{"compound": "Ca2Pt2In", "space_group": "C2/c, monoclinic", "system": "+1% isotropic strain within the (100) plane", "method": "DFT (r2SCAN)", "volume per atom [Å³ per atom]": 22.9}
{"compound": "CaAuCd3", "space_group": "I4mm, tetragonal", "method": "HSE12+SOC", "calculated electronic band gap [eV]": 0.00}
{"compound": "IrPtAg2Al4", "space_group": "P4mm, tetragonal", "method": "SevenNet-l3i5 (machine-learned potential)", "Hill shear modulus [GPa]": 12.67, "isotropic Young's modulus in the Voigt–Reuss–Hill (VRH) scheme [GPa]": 36.67, "C11 [GPa]": 136.0, "C12 [GPa]": 126.7, "C13 [GPa]": 98.46, "C33 [GPa]": 128.6}
{"compound": "PtNi4", "space_group": "I4/mmm, tetragonal", "system": "AFM, alternating (110) planes", "method": "DFT (PBEsol)", "volume per atom [Å³ per atom]": 11.4}
{"compound": "AgAuSnO2", "space_group": "C2/c, monoclinic", "method": "DFT (PBEsol)", "volume per atom [Å³ per atom]": 16.3}
{"compound": "SrMg2Zn2", "space_group": "I4/mmm", "method": "DFT (r2SCAN)", "bulk modulus K [GPa]": 40}
{"compound": "NbAl6", "space_group": "C2/m, monoclinic", "system": "uniaxially strained by -0.8% along [001]", "method": "DFT (r2SCAN)", "volume per atom [Å³ per atom]": 16.3}
{"compound": "CsPbGeO3F", "space_group": "P-6m2, hexagonal", "method": "DFT (PBEsol)", "calculated smallest direct gap [eV]": 3.063}
{"compound": "Hf3Zr3GeSi2", "space_group": "P-62m", "method": "DFT (r2SCAN)", "volume per atom [Å³ per atom]": 19.6}
{"compound": "TaVNi6", "space_group": "Pmm2, orthorhombic", "system": "+2.4% isotropic strain within the (010) plane", "method": "DFT (r2SCAN)", "a-axis lattice constant [Å]": 4.239, "unit-cell edge length b [Å]": 4.931, "unit-cell parameter c [Å]": 4.533, "density [g/cm^3]": 10.24, "average distance from each atom to its closest neighbor [Å]": 2.438, "minimum first-shell coordination distance d_min of Ni [Å]": 2.405}
{"compound": "platinum ditelluride (PtTe2)", "space_group": "P6_3mc, hexagonal", "method": "DFT-LDA", "remark": "doubtful: it includes the strain energy of another functional's geometry", "enthalpy of formation [eV per atom]": -0.38, "measured": "PtTe2 (P-3m1): formation enthalpy -81 kJ/mol (powder, 298.15 K, calorimetry)"}
{"compound": "Fe5Co4Ni", "space_group": "P4/m", "method": "DFT (PBEsol)", "enthalpy of formation [eV per atom]": 0.00}